Calculated properties

* thortveitite-type In<sub>2</sub>Ge<sub>2</sub>O<sub>7</sub> in C2/m, #12, +1.5% biaxial strain in the (001) plane: PET-OMAD-S (machine-learned potential) volume 13.2 Å³ per atom; vs measured: unstrained In2Ge2O7 (C2/m): volume = 12.54 Å³/atom (diffraction)
* Ga<sub>3</sub>Al<sub>2</sub>P<sub>4</sub>Bi in R3m, #160: HSE06 volume 22.4 Å³ per atom
* ScZr<sub>2</sub>MgN (scandium zirconium magnesium nitride) in P4/mmm, #123, +1.6% biaxial strain in the (001) plane: HSE06 volume 18.6 Å³ per atom
* Pb4Se3Te in Pmmm: r2SCAN volume 30.9 Å³ per atom
* V-Pt-Al compound V<sub>6</sub>PtAl in Pm-3, #200: r2SCAN+SOC volume 13.6 Å³ per atom
* Zr2TaNb5O12 in P1: r2SCAN volume 14.0 Å³ per atom
* BeCu<sub>2</sub>GeS<sub>4</sub> in I-42m, #121: LDA volume 16.4 Å³ per atom
* SiGe7 in P-4m2, at 2 GPa: PBEsol volume 22.0 Å³ per atom